DFT results

When trigonal Mg3Ta5Si4N14 (P3m1) is calculated with r2SCAN (remark: the magnetic order is undecided), the magnetic moment per atom is 0.14 μ_B/atom.
When monoclinic Sr2HfZrO6 (strontium hafnium zirconium oxide) (P2_1/c) is calculated with r2SCAN, the magnetic moment per atom is 0.00 μ_B/atom.
When brookite TiO2 (Pbca) is calculated with r2SCAN+U, the magnetic moment per atom is 0.00 μ_B/atom.
When monoclinic VSbO5 (C2/c) is calculated with r2SCAN+rVV10, the magnetic moment per atom is 0.00 μ_B/atom.
When Ru2Nb3O10 (Pna21) is calculated with r2SCAN (remark: the magnetic order is undecided), the magnetic moment per atom is 0.07 μ_B/atom.
When monoclinic Fe2Pt5 intermetallic (C2/c) is calculated with r2SCAN, the magnetic moment per atom is 1.21 μ_B/atom.
When tetragonal Ni2RuPt intermetallic (P4/mmm) is calculated with r2SCAN, the magnetic moment per atom is 1.09 μ_B/atom.
When monoclinic BeThN2 (beryllium thorium nitride) (P2_1) is calculated with r2SCANh, the magnetic moment per atom is 0.00 μ_B/atom.
We ran r2SCAN on Y4Zr3Nb4C8 (C2/m) (remark: the magnetic order is undecided) and found that its magnetic moment per atom is 0.09 μ_B/atom.
We ran r2SCAN on Na2USiO6 (P-1) and found that its magnetic moment per atom is 0.00 μ_B/atom.
When Ce20BiO42 (P-3) is calculated with r2SCAN (remark: the magnetic order is undecided), the magnetic moment per atom is 0.02 μ_B/atom.
We ran r2SCAN on orthorhombic La4Y2Cu3P3O6 (Cmc2_1) and found that its magnetic moment per atom is 0.00 μ_B/atom.
When trigonal Si2TeO7 (P-31c) is calculated with r2SCAN+U, the magnetic moment per atom is 0.00 μ_B/atom.
We ran r2SCAN on orthorhombic SrPtO3 (strontium platinum oxide) (Pnma) and found that its magnetic moment per atom is 0.00 μ_B/atom.
When Ni0.75Pd0.25 (alloy, Fm-3m) is measured, the saturation moment per atom is 0.59 μB. We ran r2SCAN on Ni3Pd (I4/mmm) and found that its magnetic moment per atom is 0.67 μ_B/atom.
When monoclinic Mg24CrV5O30 (magnesium chromium vanadium oxide) (C2/m) is calculated with r2SCAN+U, the magnetic moment per atom is 0.00 μ_B/atom.